Computed values

[HISS+SOC] Ba2CaSeO6 (Fm-3m), (110) surface, 5.8 Å film: theoretical direct gap E_g,dir = 3.792 eV
[HSE] GaAl2N3 (P31m): theoretical direct gap E_g,dir = 4.769 eV; vs measured: GaAl2N3 (alloy, P63mc): band gap = 4.87 eV (film, optical transmittance and reflectance)